Simulation summary

DFT-PBEsol run on SnZrO3 [#160] finished: harmonic average of the effective mass of holes over crystal directions = 0.892 m_0
DFT (LDA) run on WMoS3Te [P3m1], +2.25% shear strain between [1-100] and [0001] finished: harmonic average of the effective mass of holes over crystal directions = 0.829 m_0
GLLB-SC run on wurtzite boron nitride, uniaxially strained by +2% along [0001] finished: theoretical electronic band gap = 7.7 eV [experimental value: unstrained BN (hexagonal, P63/mmc): band gap = 6.5 eV (approximate)]
DFT-PBE run on Cd2CrO4 [#139] finished: electronic density of states near the Fermi level (within about 0.2 eV) = 0.326 states/eV per atom, spin polarisation near the Fermi level = 88.72 %, largest local spin magnetic moment μ_spin = 1.512 Bohr magnetons
r2SCAN+rVV10 run on BiFeTe3 [#221] finished: electronic density of states near the Fermi level (within about 0.2 eV) = 0.797 states/eV per atom, spin polarisation near the Fermi level = -42.95 %, largest local spin magnetic moment μ_spin = 2.786 Bohr magnetons
r2SCAN+rVV10 run on GeSi2O6 [C222], -2.25% uniaxial strain along [001], other dimensions held finished: theoretical electronic band gap = 5.3 eV
SevenNet-l3i5 (machine-learned potential) run on thortveitite-type indium pyrosilicate finished: formation enthalpy = -2.2 eV atom⁻¹
PET-MAD-S 1.6 (machine-learned potential) run on BiSc2F9 [#65] finished: formation enthalpy = -3.7 eV atom⁻¹
PET-OMat-S (machine-learned potential) run on MnFe4Co3 [Pm], -1.5% uniaxial strain along [001], other dimensions held finished: strain energy = 2.592 meV per atom, uniaxial stress σ (positive in tension) = -4.963 GPa
PET-MAD-S 1.6+D3(BJ) (machine-learned potential) run on Ca2SnZrO6 [#225], at 15 GPa finished: mean atomic volume = 12 A^3/atom
optB88-vdW run on Mg14AlBi [P-6m2] (remark: doubtful: it includes the strain energy of another functional's geometry) finished: formation enthalpy = 0.0 eV atom⁻¹
DFT-PBEsol run on MnZnPI [P3m1] (remark: not the ground state; doubtful: it includes the strain energy of another functional's geometry) finished: formation enthalpy = 0.0 eV atom⁻¹
DFT-PBEsol run on BaZrSn2O7 [#74], keeping the BaZrGe2O7 lattice finished: theoretical electronic band gap = 2.9 eV
DFT-PBEsol run on Pt2BeGe [#225] finished: electronic density of states near the Fermi level (within about 0.2 eV) = 0.502 states/eV per atom, avg. Fermi velocity vF = 6.368 10⁵ m/s
DFT-PBE run on strontium difluoride (SrF2) [#62] finished: mean atomic volume = 15 A^3/atom [experimental value: SrF2 (Fm-3m): volume = 16.26 Å³/atom (diffraction)]
DFT-PBEsol run on GeYSbS4 [I-4m2] finished: mean atomic volume = 22 A^3/atom